Computed values

When a (110) slab of Mn2CoNi (space group P4/mmm) (slab thickness = 6.1 Å) is calculated with PBEsol, the net magnetic moment μ is 2.1 μB/atom.

We ran PBE+D3(BJ) on a 2D sheet of InGaSe2 (space group R3m) (layer number N = 1) (remark: doubtful) and found that its VBM depth below vacuum is 5.9 eV.

We ran HSE06 on the (11-20) surface of GaAl3P3As (space group R3m) (9.7 Å film) and found that its theoretical smallest direct gap is 1.923 eV.

We ran SevenNet-l3i5 (machine-learned potential) on strontium aluminum tantalate (space group P4/mcc) and found that its formation energy from the elements is -3.0 eV/atom.

We ran PBE0@PBE on the (11-20) surface of MgGeN2 (space group P3m1) (16.0 Å film) and found that its electron affinity is 3.4 eV.

When a (100) slab of Hf2Al3 (space group Fdd2) (slab thickness = 7.1 Å) is calculated with r2SCAN, the electronic DOS in a window of about ±0.2 eV centered on the Fermi energy is 0.706 states/eV per atom.

When a (111) slab of CoAl3 (space group Pm-3m) (slab thickness = 13.0 Å) is calculated with PET-OMat-S (machine-learned potential), the surface energy σ is 0.9 J/m^2.

When a Zn-on-In substitution (Zn_In) (site 2 of 2) in In2GaP3 (space group P3m1) (1 in every 8 substituted) is calculated with PBEsol, the unit-cell edge length a is 4.006 Å, the unit cell dimension c is 9.916 Å, the mean dopant-site bond length (CN = 4) is 2.354 Å and the change in average atomic volume is -2.479 %.

When an As-on-S substitution (As_S) (site 1 of 2) in Sn2S2SeTe (space group P3m1) (25% As substitution) is calculated with PBE+D3(BJ), the electronic DOS in a window of about ±0.4 eV centered on the Fermi energy is 0.413 states/eV per atom.

We ran r²SCAN+rVV10 on the (10-10) surface of 2H-SiC (space group P63mc) (10.7 Å film, hydrogen-capped) (remark: doubtful: it includes the strain energy of another functional's geometry) and found that its surface formation energy with respect to the bulk and H2 molecules is 0.173 J/m^2.

We ran MACE-MPA-0 (machine-learned potential) on Ge5Si (space group Imm2) and found that its formation energy from the elements is 0.0 eV/atom.

We ran PET-MAD-S 1.6 (machine-learned potential) on InGaAl6P6As2 (space group Cm) and found that its Hill-averaged shear modulus GH is 42.70 GPa, its VRH Young's modulus is 107.4 GPa, its highest zone-center phonon frequency of the computed cell is 455.3 1/cm and its enthalpy of mixing ΔH_mix from the R3m end members GaAl3P3As and InAl3P3As is -1.538 meV/atom.

When Mg2Hg2SeTe3 (space group Pm) is calculated with r²SCAN+D3(BJ) (remark: doubtful: it includes the strain energy of another functional's geometry), the formation energy from the elements is -0.6 eV/atom.

We ran PBEsol on hcp yttrium (space group P63/mmc) and found that its electronic DOS in a window of about ±0.2 eV centered on the Fermi energy is 1.940 states/eV per atom.

We ran PBEsol on the (11-20) surface of AgAl (space group P-6m2) (10.2 Å film) and found that its vacuum work function is 4.1 eV.

We ran PBE0 on KInSe2 (space group I-42d) and found that its theoretical energy gap is 2.8 eV. Measurements on KInSe2 (C2/c) find a band gap of 2.71 eV (film, UV/visible spectroscopy).

We ran r²SCAN+D3(BJ) on a 2D sheet of BiSbTe3 (space group R3m) (layer number N = 1) and found that its me* is 0.11 m0.

We ran PBE+D3(BJ) on a sheet of WMoS3Se (space group Cm) (1 layer) and found that its cleaving energy is 0.5 J/m^2.

When a sheet of Ge2SSe (space group Pmc21) (4 layers) is calculated with HSE06@PBE (remark: doubtful), the electron affinity is 3.2 eV.

When a 2D sheet of orthorhombic molybdic oxide (2 monolayers) is calculated with LDA, the electron affinity is 7.0 eV. When MoO3 (Pnma) is measured, the electron affinity is 6.4 eV.

We ran r2SCAN on a Bi-on-Nb substitution (Bi_Nb) (site 2 of 2) in TaNb3N4 (space group Imm2) (6.67% Bi substitution) and found that its electronic DOS in a window of about ±0.4 eV centered on the Fermi energy is 0.180 states/eV per atom.

When a vanadium-on-Mo substitution in Li2HfMoO6 (space group R3) (1 in every 4 substituted) is calculated with PBE, the unit-cell edge length a is 5.188 Å, the unit cell dimension c is 13.92 Å, the mean dopant-site bond length (CN = 6) is 1.919 Å and the change in average atomic volume is -0.648 %.

When a 2D sheet of 3R graphite (carbon) (2 monolayers) is calculated with LDA (remark: doubtful), the vacuum work function is 4.5 eV. Experimentally, C (graphene monolayer, P63/mmc) has a work function of 4.4 eV (monolayer, UPS).

We ran revPBE on a (110) slab of fcc elemental silver (slab thickness = 5.7 Å) (remark: doubtful) and found that its electronic DOS in a window of about ±0.2 eV centered on the Fermi energy is 0.304 states/eV per atom.